Computed values

O4 Si1 Sn1 (space group No. 82) (uniaxial strain ε = -3.6% along [001]) was studied in DFT (PBEsol), where its energy relative to the unstrained structure equals 1.687 meV atom⁻¹ and its σ_uniaxial (tensile > 0) equals -0.700 GPa.

Al1 N2 Sc1 (space group No. 129) was studied in DFT (PBEsol), where its frequency of the lowest Γ-point optical mode (negative values denote imaginary frequencies) equals 169.0 cm-1.

Within DFT-LDA, Cu3 Ga2 O6 Sc1 (space group No. 12) (remark: doubtful) is found to have a reciprocal of the direction-averaged inverse hole effective mass of 5.058 m_e.

Within DFT (PBEsol), C15 CaNi₂ (space group No. 227) (constrained to the YNi₂ lattice) is found to have a mean NN distance of 2.643 Å and a ⟨d⟩ from the Ca site to its 16 NNs of 2.963 Å.

alpha-germanium(II) telluride (space group No. 160) (under biaxial strain of +0.8% in the (0001) plane) was studied in DFT (r2SCAN), where its effective mass of electrons equals 0.20 m_e.

Within WC, Ag1 Cu1 In2 (space group No. 156) (remark: doubtful) is found to have a mean magnitude of the group velocity on the Fermi surface of 9.144 10⁵ m/s.

Ca1 N2 Zn2 (space group No. 164) was studied in DFT (PBEsol) (remark: without LO-TO splitting), where its highest optical phonon frequency at Γ equals 452 cm-1.

B1 scandium monoselenide was studied in DFT (PBEsol), where its formation enthalpy equals -1.67 eV per atom.

C1 N1 Nb1 Ta1 (space group No. 25) was studied in DFT (PBEsol), where its Poisson's ratio (Hill) equals 0.247, its polycrystalline longitudinal elastic wave velocity v_l equals 7.163 km/s, its aggregate shear-wave velocity V_S equals 4.154 km/s and its Debye characteristic temperature from elastic data equals 618.1 K.

Within DFT (PBE), B2 AuY (space group Pm-3m) is found to have a DOS within ~0.2 eV of E_F of 0.599 states/eV per atom, a mean magnitude of the group velocity on the Fermi surface of 6.061 10⁵ m/s, an intraband plasma frequency ω_p (isotropic average) of 5.203 eV and a direction-averaged ρλ of 12.56 10⁻¹⁶ Ω m².

Within PBE+D3, B2 AuZn (space group Pm-3m) (-0.5% uniaxial strain along [111]) is found to have an average volume per atom of 15.8 A^3/atom. In the lab, unstrained AuZn (Pm-3m) shows a volume of 15.58 Å³/atom (diffraction).

Within DFT (PBEsol), hcp zinc metal (space group No. 194) (under biaxial strain of +2.4% in the (0001) plane) is found to have an energy relative to the unstrained structure of 7.451 meV atom⁻¹ and an average in-plane stress (tensile positive) of 2.808 GPa.

Within SevenNet-l3i5 (machine-learned potential), C1 Ge1 Mo2 (space group No. 187) is found to have an average volume per atom of 13.3 A^3/atom.

3R-silver indium oxide (under biaxial strain of +0.5% in the (0001) plane) was studied in DFT (PBE), where its energy relative to the unstrained structure equals 0.315 meV atom⁻¹ and its average in-plane stress (tensile positive) equals 0.882 GPa.

hexagonal hafnium diboride was studied in PBEsol+SOC, where its theoretical band gap E_g equals 0.00 eV. As measured, HfB2 (P6/mmm) has a band gap of 0 eV (a metal, no gap).

Within DFT (PBE), Ba1 Li3 (space group No. 225) (remark: doubtful: it includes the strain energy of another functional's geometry) is found to have an enthalpy of mixing ΔH_mix with respect to pure Im3̄m barium and Im3̄m lithium of 117.7 meV atom⁻¹.

C1 Hf1 N1 Zr1 (space group No. 123) was studied in DFT (PBEsol), where its frequency of the lowest Γ-point optical mode (negative values denote imaginary frequencies) equals 186.9 cm-1, its ρ_ab (phonon-limited, 300 K) equals 13.13 uOhm cm, its ρ_c (phonon-limited, 300 K) equals 11.28 uOhm cm, its λ equals 0.438 and its electronic MFP λ_e (T = 300 K) equals 9.630 nm.

NaNCO (space group R3m) was studied in MS2, where its effective mass of electrons equals 0.64 m_e.

elemental silicon (Si) was studied in DFT (PBEsol), where its theoretical band gap E_g equals 0.47 eV. Experiment gives it a band gap of 1.12 eV (diamond cubic, 300 K, absorptance spectroscopy with Tauc analysis).

TiAgAl2 (space group P4/mmm) was studied in DFT (r2SCAN), where its compression modulus equals 119 GPa.

Within PET-OMat-S+D3(BJ) (machine-learned potential), Al1 Ga1 Sb2 (space group No. 115) (under biaxial strain of +1.5% in the (001) plane) is found to have an energy relative to the unstrained structure of 3.065 meV atom⁻¹ and an average in-plane stress (tensile positive) of 1.120 GPa.

delafossite InCuO₂ (space group No. 166) was studied in PET-OMAD-S (machine-learned potential), where its average volume per atom equals 13.7 A^3/atom. In experiments on it, the volume is 13.60 Å³/atom (diffraction).

Within PET-OMAD-S (machine-learned potential), V2C (space group P-3m1) is found to have a compression modulus of 218 GPa.

Within PBE+D3(BJ), barium carbonate (BaCO₃) (space group No. 160) (uniaxial strain ε = +3% along [0001]) is found to have a theoretical band gap E_g of 4.49 eV.

Within revPBE+D3, β-beryllium monoxide (under +1.5% shear between [100] and [001]) is found to have a theoretical direct band gap of 7.353 eV. In the lab, unstrained BeO (P63mc) shows a band gap of 10.6 eV.

half-Heusler lithium zinc arsenide (space group No. 216) was studied in HSE06@PBE, where its theoretical direct band gap equals 1.550 eV. When LiZnAs (F-43m) is measured, the band gap is 1.51 eV.

Within DFT (PBEsol), sodium monoxide (Na₂O) (space group No. 225) is found to have a compression modulus of 49 GPa. In experiments on Na2O (Fm-3m), the bulk modulus is 55.6 GPa (synchrotron powder X-ray diffraction in a diamond anvil cell).

aluminium (Al) (at 15 GPa) was studied in DFT (PBEsol), where its λ equals 0.268 and its electronic MFP λ_e (T = 300 K) equals 39.33 nm. When Al (fcc, Fm-3m) at ambient pressure is measured, the electron–phonon coupling constant is 0.42 (proximity tunnelling spectroscopy).

Within DFT (PBEsol), Al2 As1 B1 Sb2 (space group No. 119) is found to have a formation enthalpy of 0.07 eV per atom.

WTa2Pt (space group P4/mmm) was studied in PET-OMat-S (machine-learned potential), where its single-crystal elastic constant C44 equals 93.03 GPa, its Poisson's ratio (Hill) equals 0.351, its polycrystalline longitudinal elastic wave velocity v_l equals 4.330 km/s, its aggregate shear-wave velocity V_S equals 2.074 km/s and its Debye characteristic temperature from elastic data equals 270.2 K.

rhombohedral yttrium oxide fluoride (space group No. 166) was studied in DFT (PBE), where its average volume per atom equals 13.2 A^3/atom. Experimentally, it has a volume of 13.10 Å³/atom (diffraction).

zinc-blende ZnSe (space group F-43m) (-2% biaxial strain in the (111) plane) was studied in HSEsol, where its theoretical band gap E_g equals 2.40 eV. Experimentally, unstrained ZnSe (cubic, F-43m) has a band gap of 2.67 eV (300 K).